Computed values

According to DFT-r2SCAN, SnNiCo₂ in P4/mmm has a volume of 13.0 Å³ per atom.
According to MACE-MPA-0 (machine-learned potential), CuNi₃ in Pmmn has a volume of 11.2 Å³ per atom.
According to DFT-PBEsol, K2CuC2O6 in Fdd2 (at 6 GPa) has a volume of 12.1 Å³ per atom. In experiments on K2CuC2O6 (Fdd2) at ambient pressure, the volume is 14.11 Å³/atom (diffraction).
According to DFT-PBEsol, Pb₅CdS₂Se₄ in P1 has a volume of 26.7 Å³ per atom.
According to SG4, WSrBa₂O₆ in C2/m has a volume of 15.6 Å³ per atom.
At the DFT (LDA) level, ordered Sn₄BiAs₀.₅P₁.₅ in Pm shows a volume of 24.8 Å³ per atom.
According to DFT-PBEsol, Cu₂BaO₃ in Cmmm has a volume of 14.7 Å³ per atom.
According to DFT-r2SCAN, CoPd5C2 in C2 has a volume of 12.5 Å³ per atom.
According to DFT-r2SCAN, Ni₃CoTi₄Si₄ in Pm (-1.5% uniaxial strain along [010]) has a volume of 12.9 Å³ per atom.
At the DFT-r2SCAN level, PdWV₆ in Cmmm shows a volume of 13.7 Å³ per atom.
At the DFT-PBEsol level, NiPtSr₂O₆ in R-3 (-1% biaxial strain in the (11-20) plane) shows a volume of 11.5 Å³ per atom.
According to GFN1-xTB (tight binding), Ti3TaC3 in Cmcm (+1.6% biaxial strain in the (010) plane) has a volume of 10.7 Å³ per atom.
At the PET-OMat-S (machine-learned potential) level, Cu₂SrO₃ in Pmmn (-3% uniaxial strain along [001]) shows a volume of 13.3 Å³ per atom.
According to rVV10, C₈H₇NO₂ in P2₁ (at 1 GPa) has a volume of 8.7 Å³ per atom. Measurements on C8H7NO2 (P21) at ambient pressure find a volume of 9.86 Å³/atom (110 K, diffraction).
According to DFT-PBEsol, ZnPt₃V₂ in P4/mmm (+0.8% biaxial strain in the (110) plane) has a volume of 13.9 Å³ per atom.
At the DFT-PBEsol level, InTi₃ in Cmcm shows a volume of 17.4 Å³ per atom.
According to DFT-r2SCAN, Li₃AsO₄ in P-43n (+3% biaxial strain in the (001) plane) has a volume of 10.7 Å³ per atom.
According to DFT-PBEsol, Bi₂S₂Se in Immm has a volume of 29.4 Å³ per atom.
According to PET-OMat-S+D3(BJ) (machine-learned potential), Pt₂TiS₆ in R-3 (at 3 GPa) has a volume of 17.2 Å³ per atom.
At the DFT-PBEsol level, CrRbF₃ in C2/m shows a volume of 17.7 Å³ per atom.
At the r2SCAN+rVV10 level, ZnMo₃ in Pm-3n shows a volume of 14.9 Å³ per atom.
At the DFT-r2SCAN level, Ni₉TiZrY in R3m (-1% biaxial strain in the (0001) plane) shows a volume of 12.8 Å³ per atom.
At the r2SCAN+SOC level, ordered ZrTa₁.₅Nb₀.₅N in P4mm (-0.8% biaxial strain in the (001) plane) shows a volume of 15.2 Å³ per atom.
At the PET-OMat-S (machine-learned potential) level, NiMn₆Fe₂Sc₃ in R-3m shows a volume of 13.7 Å³ per atom.